{"compound": "PdGe2", "space_group": "No. 12", "method": "SG4", "atomic volume [A^3/atom]": 17}
{"compound": "SnInPtCa", "space_group": "No. 36", "system": "P = 2 GPa", "method": "LDA", "atomic volume [A^3/atom]": 21}
{"compound": "FeLuGe2", "space_group": "No. 63", "method": "PBEsol", "atomic volume [A^3/atom]": 17}
{"compound": "Ru4Sc3Sb", "space_group": "No. 166", "method": "r2SCAN", "atomic volume [A^3/atom]": 16}
{"compound": "Zr3Ti3Sn2Ga", "space_group": "P-62m", "method": "r2SCAN", "atomic volume [A^3/atom]": 20}
{"compound": "cubic titanium(IV) carbide", "system": "+0.5% [110] uniaxial strain", "method": "r2SCAN", "atomic volume [A^3/atom]": 10, "lab value": "unstrained TiC (Fm-3m): volume = 10.13 Å³/atom (diffraction)"}
{"compound": "V2Sr3Se7", "space_group": "No. 139", "method": "PBEsol", "atomic volume [A^3/atom]": 24}
{"compound": "TaRh2", "space_group": "C2/m", "method": "r2SCAN", "atomic volume [A^3/atom]": 15}
{"compound": "Ti2HfBa3O9", "space_group": "No. 38", "system": "(010) in-plane biaxial strain of -1.5%", "method": "r2SCAN", "atomic volume [A^3/atom]": 13}
{"compound": "Zn2CoY3", "space_group": "No. 123", "method": "optPBE-vdW", "atomic volume [A^3/atom]": 22}
{"compound": "Al2Ga6P5Sb3", "space_group": "No. 160", "system": "(11-20) in-plane biaxial strain of -0.8%", "method": "PBEsol", "atomic volume [A^3/atom]": 23}
{"compound": "Nb3S2", "space_group": "No. 139", "method": "r2SCAN+rVV10", "atomic volume [A^3/atom]": 17}
{"compound": "SnNiAg2", "space_group": "No. 129", "method": "vdW-DF-C09", "atomic volume [A^3/atom]": 17}
{"compound": "InHfLu", "space_group": "No. 129", "method": "r2SCAN", "atomic volume [A^3/atom]": 25}
{"compound": "Bi2SnBa", "space_group": "No. 63", "method": "MACE-MPA-0 (machine-learned potential)", "atomic volume [A^3/atom]": 36}
{"compound": "PtCo3Mn4", "space_group": "No. 123", "method": "PET-OMat-S (machine-learned potential)", "atomic volume [A^3/atom]": 13}
{"compound": "W2Nb2S7Se", "space_group": "No. 156", "method": "rev-vdW-DF2", "atomic volume [A^3/atom]": 19}
{"compound": "V4N", "space_group": "Pm-3m", "system": "+0.5% biaxial strain in the (110) plane", "method": "LDA", "atomic volume [A^3/atom]": 11}
{"compound": "Rb4CdZnSn2", "space_group": "C2/m", "method": "PBEsol", "atomic volume [A^3/atom]": 39}
{"compound": "MgGaZn2", "space_group": "No. 51", "method": "PBEsol", "atomic volume [A^3/atom]": 16}
{"compound": "Ir7Ni", "space_group": "No. 139", "method": "r2SCAN", "atomic volume [A^3/atom]": 14}
{"compound": "Y2GeO5", "space_group": "C2/c", "method": "PBEsol", "atomic volume [A^3/atom]": 14, "lab value": "volume = 14.09 Å³/atom (300 K, diffraction)"}
{"compound": "VMnFeGa", "space_group": "F-43m", "system": "+1.2% uniaxial strain along [111]", "method": "PET-OMat-S (machine-learned potential)", "atomic volume [A^3/atom]": 12}
{"compound": "W2AlInSe8", "space_group": "Cm", "method": "PBEsol", "atomic volume [A^3/atom]": 22}